Simulation summary

When ordered W0.25Mo0.75Te2 in P6_3/mmc, hexagonal is calculated with r²SCAN+rVV10, the mass density is 8.04 g/cm³, the energy above the lowest-energy combination of other phases is 7 meV atom⁻¹ and the cohesive energy of the solid is 4.12 eV atom⁻¹. When the (100) YNiSn3 surface in Cmmm, orthorhombic (spin-paired calculation) is calculated with r²SCAN, the surface energy σ is 0.82 J/m2. We ran HSE on (COS)2(CO2)9 in P-1, triclinic and found that its calculated band gap is 5.95 eV. When MgIn2GeN4 in I-42m, tetragonal is calculated with HSE, the calculated direct band gap is 1.94 eV and the calculated band gap in the presence of spin-orbit coupling is 1.93 eV. When La2Pd2Sn in P4/mbm, tetragonal is calculated with r²SCAN, the mass density is 8.17 g/cm³, the cohesive energy of the solid is 4.82 eV atom⁻¹ and the density of states at the Fermi energy is 0.516 per eV per atom. When Sc6Ni15Si7 in R3m, rhombohedral is calculated with r²SCAN, the volume is 13.0 Å3/atom. When Ag10AuTc(PO4)4 in I-4 is calculated with r²SCAN, the calculated band gap is 0.82 eV. We ran r²SCAN+rVV10 on V2O3(SO4)2 in C2, monoclinic (spin-paired calculation) and found that its volume is 11.8 Å3/atom. When V2O3(SO4)2 (P21/c) is measured, the volume is 13.47 Å³/atom (diffraction). When HfTaAuN in P-3m1 is calculated with r²SCAN, the volume is 15.2 Å3/atom. We ran r²SCAN on Ti11Si5 in Amm2, orthorhombic and found that its K_0 is 135 GPa. We ran r²SCAN on Sr5GdMg6O11N in P-1 (remark: the magnetic order is undecided) and found that its maximum on-site magnetic moment is 6.82 μB, its magnetisation μ_0M is 0.26 T and its E(lowest non-FM order) − E(FM) is 0.0 meV per magnetic atom. We ran HSE on Sr3Ge2Te6 in R-3c, rhombohedral and found that its volume is 37.3 Å3/atom. When BiO(AsO4) in C2/c, monoclinic is calculated with r²SCAN+rVV10, the volume is 14.5 Å3/atom. When Sr2SnO4 in Pbam, orthorhombic is calculated with HSE, the calculated band gap is 4.14 eV. Measurements on Sr2SnO4 (Cmce) find an optical gap of 4.6 eV (roughly, at an unstated temperature, by optical absorption). We ran r²SCAN+D4 on CuScHf3Ge4Se12 in P2_1, monoclinic and found that its mass density is 5.90 g/cm³ and its energy above the lowest-energy combination of other phases is 30 meV atom⁻¹. When Hg2CdTeSeS in Cc, monoclinic is calculated with r²SCAN+rVV10, the net spin moment is 0.00 μ_B/atom. We ran GGA-PBEsol on Cs2Ir2Pt2GeSiAs2 in C2, monoclinic and found that its K_0 is 54 GPa. We ran GGA-PBEsol on Zr5Ge3O16 in P-4, tetragonal and found that its shear modulus G is 71 GPa and its modulus of elasticity in tension is 193 GPa. We ran scattering in proportion to the density of states in r²SCAN with spin-orbit coupling on MgInAsTe in P3m1, trigonal (temperature: 300, doping: 19) and found that its n-type Seebeck coefficient S (10¹⁹ cm⁻³, 300 K, DOS-proportional scattering) is -21 μV/K and its Seebeck coefficient at 300 K and a hole concentration of 10¹⁹ cm⁻³ (scattering rate proportional to the DOS) is 134 μV/K. We ran r²SCAN on the (010) Mn2Co3Si surface in Cmmm, orthorhombic and found that its O adsorption energy (r2SCAN) is -0.87 eV. When Ni4TlPb4Bi8 in P21 is calculated with r²SCAN, the net spin moment is 0.00 μ_B/atom. We ran r²SCAN on Ta3InB3 in Cmcm, orthorhombic and found that its volume is 13.3 Å3/atom. When the (11-20) surface of Ni2ZnSn2 in P-3m1 (sites: 2) is calculated with RPA, on RPBE's structures, the E_ads^RPA(CO) is -0.75 eV. When the (100) Bi2MgS4 surface in Fd-3m, cubic (alternate slab termination) is calculated with r²SCAN, the surface energy σ is 0.53 J/m2.